Simulation summary

With hybrid DFT (HSE06), we obtain for CsCuCd2Te3 (Ama2) a computed minimum direct band gap of 0.95 eV and a computed electronic band gap E_g with SOC included of 0.88 eV.
Calculations on TiRhGa (P6_3/mmc) with r2SCAN+rVV10 yield an average volume per atom of 14.4 Å³ per atom.
With r2SCAN+rVV10, we obtain for Rb2Te5 (Cmcm) an average volume per atom of 38.7 Å³ per atom.
Calculations on LaAgCdP2 (P3m1) with HSE06 with spin-orbit coupling yield a ΔE_g (smallest vertical gap minus band gap, HSE06 with SOC) of 0.39 eV and an E_g(HSE06) − E_g(HSE06+SOC) of 0.02 eV.
With DFT (LDA), we obtain for BiSiB3O8 (P2_1/c) (window: 770 1250) an integrated intensity of the strongest infrared band in the 770–1250 cm⁻¹ region of 1249 km/mol per formula unit, a volume-normalized sum of IR mode intensities from 770 to 1250 cm⁻¹ of 82.92 km/mol per Å³, a fraction of the full-spectrum IR intensity in the strongest line between 770 and 1250 cm⁻¹ of 9 % and a maximum zone-center phonon frequency without the nonanalytic correction of 1200 1/cm.
When Sr2NBr (R-3m) is measured, the volume is 24.37 Å³/atom (diffraction). Calculations on Sr2NBr (R-3m) with r2SCAN+rVV10 yield an average volume per atom of 24.1 Å³ per atom.
With r2SCAN+rVV10, we obtain for VP2 (C2/m) an average volume per atom of 13.5 Å³ per atom.
With HSE06 with spin-orbit coupling, we obtain for Tl5SbO4 (P2/m) an energy gap E_g from HSE06 with spin-orbit interaction of 0.00 eV and a topological bandgap E_g,topo (HSE06) of 0.00 eV.
Calculations on LiScMg2Sn2 (P-4m2) with DFT (r2SCAN) (remark: without LO-TO splitting) yield a highest Γ-point phonon frequency of 306 1/cm.
With hybrid DFT (HSE06), we obtain for LiBF4 (I4_1/amd) a computed minimum direct band gap of 11.58 eV.
Calculations on XeO2F2 (Cmcm) with r2SCAN+rVV10 yield a net magnetic moment μ of 0.00 μB per atom.
Calculations on Ba2BiNbO6 (R-3) with DFT (r2SCAN) yield a DOS effective mass of electrons m_de of 1.39 m_e, a smallest principal value of the conduction-band effective mass tensor of 0.61 m_e, a heaviest principal electron mass of 0.64 m_e, an energy separation to the next conduction band at the CBM of 0.36 eV, a m*_DOS,h of 0.72 m_e and a hole effective mass in the lightest direction of 0.39 m_e.
Experiment gives Na3PO4 (P-421c) a cohesive energy of 3550.7 kJ/mol, or 4.6 eV per atom (enthalpy of atomisation at 298.15 K). With r2SCAN+rVV10, we obtain for Na3PO4 (Pnma) a mass density of 2.52 g/cm3 and a cohesion energy of 4.67 eV per atom.
Calculations on Cs2TlIrCl6 (Fm-3m) with DFT (PBEsol) yield an average volume per atom of 29.5 Å³ per atom.
Calculations on NaMgN (P4/nmm) with DFT (r2SCAN) yield a computed Kane energy at the minimum direct band gap of 4.77 eV and a computed offset of the absorption edge above E_g of 0.09 eV.
With DFT (r2SCAN), we obtain for ThIrSi2 (Cmcm) a net magnetic moment μ of 0.00 μB per atom.
With DFT (r2SCAN), we obtain for K2Ba2Pt (P6_3/mmc) an average volume per atom of 55.9 Å³ per atom.
With DFT (r2SCAN), we obtain for RbSn2F5 (Imm2) an electronic contribution to the dielectric constant from r2SCAN of 3.18.
Calculations on Lu3NiGa5 (P-62m) with DFT (PBEsol) yield a minimum eigenvalue of the electron-phonon resistivity tensor ρ_e-ph at 300 K of 23.70 μΩ-cm, a resistivity anisotropy ρ_max/ρ_min of 1.11, a phonon contribution to the electrical resistivity at 77 K (Ziman formula) of 4.16 μΩ-cm, a temperature coefficient of the phonon-limited resistivity at 300 K of 0.36 % per K, a Drude relaxation time at 300 K of 19.5 fs and a plasma frequency (PBEsol) of 3.14 eV.
With hybrid DFT (HSE06), we obtain for AlVO4 (Pc) a computed minimum direct band gap of 1.98 eV.
Calculations on Li2TiS3 (C2/c) with hybrid DFT (HSE06) yield a computed energy band gap of 1.63 eV.
With r2SCAN+rVV10, we obtain for CdSb8As (Cm) (no spin) a mass density of 6.62 g/cm3, a cohesion energy of 2.64 eV per atom and a density of states at the Fermi level of 0.276 per eV per atom.
With DFT (r2SCAN), we obtain for Li2BaMg2Si2 (R-3m) (temperature: 300, doping: 20) an electron conductivity effective mass m*_c (n = 10²⁰ cm⁻³, T = 300 K) of 0.36 m_e, a Fermi surface complexity factor at 300 K for an electron concentration of 10²⁰ cm⁻³ of 4.1, a p-type conductivity mass at 300 K and a doping level of 10²⁰ cm⁻³ of 0.46 m_e, a complexity factor N_v*K* at a hole doping level of 10²⁰ cm⁻³ and T = 300 K of 2.6 and a two-signed Seebeck coefficient S (T = 300 K) of 12 uV/K.
Calculations on TiNF (Imma) with r2SCAN+rVV10 yield an average volume per atom of 12.4 Å³ per atom.